## Pt3Ni3CoFe in C2/m
r2SCAN meta-GGA results
magnetic moment: 1.16 μB per atom

## NiCo in P-3m1
DFT (PBEsol) results
density of states within about 0.2 eV of the Fermi level: 0.985 states/eV per atom
mean Fermi velocity: 3.076 10⁵ m/s
spin polarisation near the Fermi level: -67.54 %
largest spin moment on one atom: 1.663 μB
measured: NiCo (alloy, Fm-3m): ordered moment 1.8 μB (for Co, neutron diffuse scattering)

## Ru2Ba3NaO9 in P-3m1, neutral interstitial sodium, periodic cell with 30 atoms
PBEsol+DMFT results
largest lasting moment of a d shell in the paramagnet: 1.892 μB
largest instantaneous moment of a d shell: 2.371 μB

## Ga8Al3 in C2/m, (100) surface, 4.3 Å film
TM results
computed band gap: 0.00 eV

## Pd5SnTe2 in I4/mmm
TASK results
density of states within about 0.2 eV of the Fermi level: 0.343 states/eV per atom

## SnFe5 (110) surface in C2/m, film 14.2 angstroms in thickness
HSE12s results
work function: 3.57 eV

## GaSc2YN4 in Pm, scandium-site titanium (site 2 of 2), site fraction 1/8
DFT (PBEsol) results
substitution energy: 0.90 eV

## Ni2InTe in Pbcm, neutral Te-on-In antisite, 32-atom cell
DFT (PBEsol) results
density of states within about 0.4 eV of the Fermi level: 0.552 states/eV per atom

## A15 AuNb3, niobium-site antimony, 2.08% Sb substitution
TM results
density of states within about 0.4 eV of the Fermi level: 1.098 states/eV per atom

## ZnIr2Hf in Fm-3m
SOGGA results
remark: doubtful
density of states within about 0.4 eV of the Fermi level: 0.160 states/eV per atom

## MgAu2F8 in C2/m, Cl substituting for F (site 1 of 3), 1 in 24
r²SCAN+D3(BJ) results
substitution energy: 1.69 eV

## Pt4S2Se3Te3 in Pm, neutral selenium vacancy (site 1 of 3), 24-atom host supercell, chemical potentials taken from the elemental phases
PET-MAD-S 1.6 (machine-learned potential) results
remark: doubtful: it relaxed to a cell whose proportions differ from the given one's by over 8%
formation energy: 2.00 eV